Experiment gives HfC (Fm-3m) a formation enthalpy of -208 kJ/mol (298 K). SCAN predicts that rock salt hafnium carbide has a formation enthalpy of -1.00 eV atom⁻¹.

HSE06 hybrid DFT predicts that jeppeite (potassium hexatitanate) has a formation enthalpy of -3.07 eV atom⁻¹.

Measurements on PbSiO3 (P2/c) find a formation enthalpy of -273.83 kcal/mol (alamosite). PET-OMat (a learned potential that was trained on PBE), at its own relaxed structure and not DFT's gives PbSiO3 [P2/c] a formation enthalpy of -2.18 eV atom⁻¹.

revTPSS predicts that pyrite-type silicon diphosphide [Pa-3, No. 205] has a formation enthalpy of -0.19 eV atom⁻¹.

In the lab, YOs2 (P63/mmc) shows a formation enthalpy of -74.4 kJ/mol (powder, direct synthesis calorimetry at 1473 K). rev-vdW-DF2 gives C14 YOs2 [P63/mmc] a formation enthalpy of -0.32 eV atom⁻¹.

DFT (PBEsol) gives Ba3InS4Cl [I4/mcm] a formation enthalpy of -1.85 eV atom⁻¹.

When Zr5Si3 (P63/mcm) is measured, the formation enthalpy is -576.1 kJ/mol, or -0.7464 eV/atom (hexagonal). r2SCANh gives Mn5Si3-type Zr5Si3 [P63/mcm] a formation enthalpy of -0.90 eV atom⁻¹.

Measurements on BaI2 (Pnma) find a formation enthalpy of -2.08 eV/atom (298 K). revPBE predicts that orthorhombic BaI2 [Pnma] has a formation enthalpy of -1.79 eV atom⁻¹.

r2SCAN+rVV10 predicts that InNbO4 [P2/c] has a formation enthalpy of -2.56 eV atom⁻¹.

HSE06+D3 gives cubic perovskite ETO a formation enthalpy of -3.36 eV atom⁻¹.

Experimentally, RbH2PO4 (I-42d) has a formation enthalpy of -1562.9 kJ/mol (298 K). r2SCAN0 gives tetragonal rubidium dihydrogen phosphate a formation enthalpy of -1.98 eV atom⁻¹.

Measurements on CeN (Fm-3m) find a formation enthalpy of -78.2 kcal/mol (298 K). AM05 gives rock salt cerium nitride a formation enthalpy of -1.46 eV atom⁻¹.

In the lab, SiI4 (Pa-3) shows a formation enthalpy of -189.5 kJ/mol, or -0.3928 eV/atom (298 K). HSE06, corrected for spin-orbit coupling gives silicon tetraiodide [Pa-3, No. 205] a formation enthalpy of -0.45 eV atom⁻¹.

r2SCAN meta-GGA gives Co₃YB₂ [P6/mmm, No. 191] a formation enthalpy of -0.40 eV atom⁻¹.

r2SCAN-L gives BiAgP₂Se₆ [R-3, No. 148] a formation enthalpy of -0.22 eV atom⁻¹.

PBE0 gives cubic barium yttrium tantalate a formation enthalpy of -3.32 eV atom⁻¹.

In the lab, NaMgF3 (Pnma) shows a formation enthalpy of -1702 kJ/mol (powder, 298 K, precipitation calorimetry). r2SCANh predicts that neighborite (sodium magnesium fluoride) has a formation enthalpy of -3.55 eV atom⁻¹.

Measurements on MgTiO3 (R-3) find a formation enthalpy of -1571.1 kJ/mol (298 K). HSEsol gives geikielite (magnesium titanate) a formation enthalpy of -3.19 eV atom⁻¹.

r2SCAN+D4 predicts that thenardite-type cadmium orthosilicate has a formation enthalpy of -2.12 eV atom⁻¹.

In experiments on Ca2MgSi2O7 (P-421m), the formation enthalpy is -3877.2 kJ/mol (akermanite, 298 K). DFT-LDA gives dicalcium magnesium disilicate [P-42₁m, No. 113] a formation enthalpy of -3.30 eV atom⁻¹.

BLYP predicts that Ag₂NbS₈P₂ [Pnma, No. 62] has a formation enthalpy of -0.37 eV atom⁻¹.

Measurements on MnCo2Ge (Fm-3m) find a formation enthalpy of -126.4 kJ/mol (powder, 298 K, high-temperature direct synthesis calorimetry). AM05 predicts that MnCo₂Ge [Fm-3m, No. 225] has a formation enthalpy of -0.27 eV atom⁻¹.

DFT (PBE) gives ZrCuCsS₃ [Cmcm, No. 63] a formation enthalpy of -1.29 eV atom⁻¹.

B3LYP predicts that Ce₁₅B₈N₂₅ [R-3c, No. 167] has a formation enthalpy of -1.43 eV atom⁻¹.

Experimentally, NbI5 (phase not stated) has a formation enthalpy of -268.6 kJ/mol (298 K). HSE06 hybrid DFT gives niobium pentaiodide [P-1, No. 2] a formation enthalpy of -0.52 eV atom⁻¹.

r2SCAN0 gives EuKSiS₄ [P2₁, No. 4] a formation enthalpy of -1.51 eV atom⁻¹.

Experimentally, In(OH)3 (Im-3) has a formation enthalpy of -895 kJ/mol (298 K). MS2 predicts that indium hydroxide [R-3, No. 148] has a formation enthalpy of -1.22 eV atom⁻¹.

In the lab, Fe2Zr (Fd-3m) shows a formation enthalpy of -75 kJ/mol. vdW-DF2 gives C15 Fe₂Zr [Fd-3m, No. 227] a formation enthalpy of -0.28 eV atom⁻¹.

Experiment gives Ni3P (I-4) a formation enthalpy of -220 kJ/mol. HSEsol predicts that trinickel phosphide [I-4, No. 82] has a formation enthalpy of -0.55 eV atom⁻¹.

revPBE+D3 predicts that cubic Laves phase Zn₂Hf has a formation enthalpy of -0.25 eV atom⁻¹.

In experiments on ThC (Fm-3m), the formation enthalpy is -0.642 eV/atom (298.15 K, combustion calorimetry). vdW-DF-cx gives rock-salt ThC [Fm-3m] a formation enthalpy of -0.36 eV atom⁻¹.

In experiments on Na2O2 (P-62m), the formation enthalpy is -1.32 eV/atom (hexagonal, 298 K). DFT (PBEsol) predicts that sodium peroxide [P-62m, No. 189] has a formation enthalpy of -1.09 eV atom⁻¹.